Calculated properties

Nb6Mn6Zn2GeSi3 [P-6] was studied in DFT-r2SCAN, where its theoretical band gap equals 0.00 eV. Fe<sub>2</sub>O(PO<sub>4</sub>) [C2/c] was studied in a study of an altermagnet's splitting in HSE06 (with r2SCAN+U's k-mesh correction) (remark: from a coarse k-mesh), where its mean altermagnetic spin-splitting energy calculated with the HSE06 hybrid functional equals 0.304 eV. Within DFT-r2SCAN, monoclinic TiAlScSrO6 [Pc, No. 7] is found to have a theoretical minimum direct band gap of 3.68 eV. Within r2SCAN+rVV10, Ta<sub>4</sub>SnAs<sub>5</sub> [C2/m] is found to have a crystallographic density D<sub>x</sub> of 10.82 g/cm^3, a formation energy ΔE<sub>cp</sub> relative to the most competing phases of 44 meV/atom, an E<sub>coh</sub> per atom of 5.73 eV atom⁻¹ and an electronic density of states at the Fermi level N(E<sub>F</sub>) of 0.20 per eV per atom. In experiments on LiMgVO4 (Cmcm), the band gap is 3.43 eV (powder, UV-Vis diffuse reflectance). LiMgVO4 [Cmcm] was studied in DFT-HSE06, where its theoretical band gap equals 5.04 eV. Within the RPA on a reaction (on r2SCAN's orbitals), TiGe [Pnma] (reaction: uptake_H2) is found to have an energy released by reactive uptake of H<sub>2</sub> in the random-phase approximation of 0.17 eV per molecule. Within r2SCAN+U+rVV10, NiCo<sub>2</sub>SnO<sub>6</sub> [C2/m] is found to have a theoretical minimum direct band gap of 1.99 eV. PON [I212121] was studied in DFT-r2SCAN, where its mean atomic volume equals 12.4 Å^3/atom.